Calculated properties

Formula, Symmetry, Case, Method, Remark, Electron affinity χ [eV], lab value
WMoS4, C2/m, "sheet, 4 layers", PBE+D3(BJ), -, 4.23, -
titanium sulfide TiS₂, #194, "nanosheet, 1L", HSE06, -, 5.69, -
wurtzite CdS(112̄0) slab, #186, film thickness 12.4 Å, HSE06@PBE, -, 4.15, CdS (P63mc): electron affinity = 4.5 eV (n-type)
GeO₂Sn, -, nanosheet, LDA, doubtful: it relaxed to a cell whose proportions differ from the given one's by over 8%, 3.10, -
rutile GeO₂(001) slab, #136, film thickness 7.3 Å, PBE+D3(BJ), -, 6.60, -
ZrTiO4, I-4m2, "(100) surface, 5.8 Å film", LDA, -, 4.37, -
cadmium zinc sulfide CdZnS₂, #160, "(112̄0) surface plane, film thickness 8.0 Å", LAK, -, 3.83, -
indium gallium oxide InGaO₃, #148, "(0001) surface plane, film thickness 14.3 Å", PBE, -, 4.50, -
MoSeTe, #31, "nanosheet, 4 ML", r2SCAN, doubtful, 4.98, -
S₄SeTe₃Zr₄, -, nanosheet, HSE06, -, 4.73, -
InGaP2, P3m1, "(11-20) surface, 6.0 Å film", PBEsol, -, 4.50, -
Si2GeSn, P3m1, "(11-20) surface, 8.2 Å film, hydrogen-capped", r2SCAN, -, 3.28, -
Y2OTe2, P-6m2, "(11-20) surface, 4.0 Å film", r2SCAN, -, 3.35, -
cubic InN(110) slab, -, film thickness 10.6 Å, PBEsol, -, 4.86, InN (P63mc): electron affinity = 5.8 eV
AsBrCd₂(112̄0) slab, #156, film thickness 4.2 Å, PBEsol, -, 4.17, -
Sn3S4Se2, -, sheet, HSE06, doubtful, 4.75, -
Ag₂BrI(100) slab, #129, film thickness 8.6 Å, PBE+D3(BJ), -, 4.24, -
GeO₄Si(100) slab, #31, film thickness 5.6 Å, LDA, -, 5.62, -
B₂Te₅(100) slab, #87, film thickness 12.0 Å, PBE, -, 4.44, -
MoSe₃TeW, -, nanosheet, r2SCAN, doubtful, 4.08, -
BiI₆Sb, #146, "nanosheet, 3 ML", r²SCAN+rVV10, -, 3.91, -
B4 MgSe(112̄0) slab, -, film thickness 8.4 Å, PBEsol, -, 3.52, -
lead sulfide PbS, -, "neutral Va_S in a sheet, supercell size: 36 atoms", HSEsol, doubtful, 2.66, -
GeN₂OSi(010) slab, #8, film thickness 9.0 Å, PBE+D3(BJ), -, 4.73, -
scandium aluminum oxide ScAlO₃, #161, "(112̄0) surface plane, film thickness 10.1 Å", PBEsol, -, 2.79, -
GeSi(112̄0) slab, #156, 5.9 Å thick hydrogen-passivated film, HSE06, -, 2.97, -
magnesium zinc oxide MgZnO₂, #166, "(101̄0) surface plane, film thickness 4.3 Å", PBE+D3(BJ), -, 2.74, -
hafnium zirconium titanium sulfide Hf₂ZrTiS₈, -, nanosheet, HSE06, -, 5.22, -
gallium aluminum phosphide GaAlP₂, #115, "(100) surface plane, film thickness 9.7 Å", PBEsol, -, 4.60, -
molybdenum selenide MoSe₂, -, nanosheet, PBE, -, 3.87, -
2H-S₂W, -, "nanosheet, 2 ML", r2SCAN, -, 3.96, "S2W (R3m): electron affinity = 3.62 eV (film, 1 layer, inverse photoemission with UPS)"
intermetallic SrMg₂Bi₂(112̄0) slab, #164, film thickness 9.7 Å, PBE, -, 3.37, -